DFT results

Rh2NiInC (space group P4/mmm)
functional: DFT-PBEsol
density of states within about 0.4 eV of the Fermi energy: 0.584 states/eV per atom
polycrystalline shear modulus in the Voigt-Reuss-Hill approximation: 67.92 GPa
Hill Young's modulus EH: 185.6 GPa
elastic stiffness constant C11: 383.3 GPa
elastic stiffness constant C12: 172.8 GPa
elastic stiffness constant C13: 163.5 GPa

SnSTe (space group I41md), Se substituting for Te, 1 in 8
functional: DFT-PBEsol
density of states within about 0.4 eV of the Fermi energy: 0.349 states/eV per atom

TaMo3Se8 (space group P-6m2), Br substituting for Se (site 4 of 4), 1 in 24
functional: rev-vdW-DF2
substitution energy E_sub: 0.86 eV

La2YRh4Sb3 (space group P-4m2), neutral Rh_{i} center, 30-atom supercell
functional: optPBE-vdW
density of states within about 0.4 eV of the Fermi energy: 0.680 states/eV per atom

BaAuGe (space group P213)
functional: HISS
density of states within about 0.4 eV of the Fermi energy: 0.385 states/eV per atom

Au7AgIn6Sn2 (space group Pmm2), Ga substituting for Sn (next to 2 Ag and 5 Au), 1 in 4
functional: DFT-r2SCAN
a-axis lattice constant: 3.701 Å
b-axis lattice constant: 8.476 Å
c-axis lattice parameter: 10.71 Å
mean dopant–neighbour distance over the 7 closest atoms: 2.817 Å
relative variation of the volume per atom: -1.503 %

MnSbO4 (space group P2/c)
functional: HISS
maximum site-projected spin moment: 3.497 μ_B

Li2MgZrSe2S2 (space group P2/m)
functional: TASK
hole effective mass (harmonic mean over directions): 0.574 mₑ

CaFeOSe (space group Pnma)
functional: DFT-r2SCAN
computed largest eigenvalue gap in the neighborhood of the Fermi level: 1.355 eV
computed gap between the highest occupied and lowest unoccupied levels: 1.355 eV
experimental value: band gap 1.83 eV (orthorhombic layered, corner-shared FeSe2O2 tetrahedra, single crystal, 300 K, single-crystal optical absorption)

phosphorus (space group P-3m1), two-dimensional structure, N = 3 layers
functional: r2SCAN+D3(BJ)
conduction band minimum below the vacuum level: 4.55 eV

FePt3Ga (space group C2/c), (010) surface, 21.7 Å film
functional: DFT-r2SCAN
density of states within about 0.2 eV of the Fermi energy: 0.528 states/eV per atom
spin polarization near EF: -37.30 %
maximum site-projected spin moment: 3.454 μ_B

YbPd2Si2 (space group I4/mmm), neutral H_{i} center, 25-atom supercell
functional: MS-B86bl
density of states within about 0.4 eV of the Fermi energy: 0.475 states/eV per atom

Li2PbGeCl6 (space group R3), Ni_{Li} center (site 1 of 2), 1 in every 6 substituted
functional: DFT-HSE06
remark: doubtful
computed largest eigenvalue gap in the neighborhood of the Fermi level: 2.029 eV

Ba2MgS2I2 (space group I4/mmm)
functional: N12
hole effective mass (harmonic mean over directions): 0.915 mₑ
polycrystalline shear modulus in the Voigt-Reuss-Hill approximation: 19.33 GPa
Hill Young's modulus EH: 48.25 GPa
elastic stiffness constant C11: 67.98 GPa
elastic stiffness constant C12: 28.51 GPa
elastic stiffness constant C13: 16.18 GPa

NbCo (space group P63/mmc), neutral V_{Nb} center (16-fold site), 36-site supercell, μ_Nb at the Nb-rich limit
functional: PET-OMAD-S (machine-learned potential)
defect formation energy: 2.43 eV

CrPt3 (space group P63/mmc), (0001) surface, thickness t = 11.2 Å
functional: DFT-PBEsol
density of states within about 0.2 eV of the Fermi energy: 1.441 states/eV per atom
spin polarization near EF: 43.66 %
maximum site-projected spin moment: 2.979 μ_B